Crystal; Symmetry; System; Method; Remark; Calculated band gap E_g [eV]; experiment
beta-BeO; -; -; r²SCAN; -; 8.05; BeO (P63mc): band gap 10.5 eV
rhombohedral KN3; R-3m; -; HSE06@PBE; -; 5.39; -
tetragonal NaLiCl2; P4/mmm; -; GW (G0W0@PBE); -; 8.27; -
Sr4S3O; Pm-3m; -; HSE06@PBE; -; 3.60; -
wurtzite GeC; P63mc; at 4.5 GPa; WC; -; 2.29; -
alpha-Li2O; -; -; HSE06; -; 6.67; band gap 8.0 eV
zinc-blende CdTe; -; at 4 GPa; GGA-PBE; -; 0.91; CdTe (β, F-43m) at ambient pressure: band gap 1.44 eV (300 K)
orthorhombic TaVN2; Pmm2; -; GGA-PBEsol; -; 0.00; -
hexagonal TiGe; P63/mmc; -; optB88-vdW; -; 0.00; -
cubic ScN; -; -; RPBE; doubtful: so small a gap may close between the k-points; 0.06; band gap 0.9 eV
tetragonal MgZnTe2; P-4m2; -0.5% biaxial strain in the (001) plane; HSE06; -; 2.50; -
cubic SrBi3; Pm-3m; -; GGA-PBEsol; -; 0.00; band gap 0 eV (a metal, no gap)
tetragonal TiCuAl4; I4/mmm; -; r²SCAN; -; 0.00; -
half-Heusler ScNiSb; -; +1% biaxial strain in the (111) plane; HSE06; -; 0.32; unstrained ScNiSb (F-43m): band gap 0.38 eV (Arrhenius fit of resistivity)
rock-salt BaS; Fm-3m; at 1 GPa; GW (G0W0@PBE); -; 3.45; BaS (Fm-3m) at ambient pressure: band gap 3.88 eV
α-quartz SiO2; P3121; +3% biaxial strain in the (0001) plane, other dimensions held; HSE06@PBE; -; 7.49; unstrained SiO2 (quartz, P3121): band gap 9.0 eV (approximate)
trigonal ZnSiN2; P3m1; +2% biaxial strain in the (10-10) plane, other dimensions held; HSE06; -; 1.78; -
zinc-blende BP; F-43m; -1.2% uniaxial strain along [111]; PBE0; -; 2.73; unstrained BP (zinc blende, F-43m): band gap 2.0 eV
tetragonal HfSnTe4; I-4; -; HSE06@PBE; -; 0.57; -
griceite (LiF); -; -; HSE06@PBE; -; 11.43; band gap 13.7 eV (single crystal, direct)
hexagonal TaC2; P6/mmm; on the lattice of TaB2; LDA; -; 0.00; -
hexagonal ScAuO2; P63/mmc; -; GW (G0W0@PBEsol); -; 2.84; -
antifluorite Li2Te; Fm-3m; -; LDA; -; 2.34; -
monoclinic Ca2MgC3N6; C2/m; -; HSE06@PBE; -; 4.92; -